| crystal | experimental value | theory | remark | result |
|---|---|---|---|---|
| WZ InAs | InAs (wurtzite, P63mc): band gap = 0.48 eV (nanostructure, 10 K, polarized photocurrent spectroscopy) | HSE06 | - | calculated band-gap energy 0.50 eV |
| AuCu3-type YSn3 | - | r2SCAN | without LO-TO splitting | highest phonon wavenumber at q = 0 (without LO–TO splitting) 147 cm-1 |